Simulation summary

ordered SnS1.6Se0.4 [P-3m1] / LDA / calculated band gap: 0.62 eV; vs lab value: SnS1.6Se0.4 (alloy, P-3m1): optical gap = 1.9 eV (300 K, piezoreflectance)
Hf4SO7 [P1], +1% uniaxial strain along [010] / HSE06@PBE / calculated band gap: 4.76 eV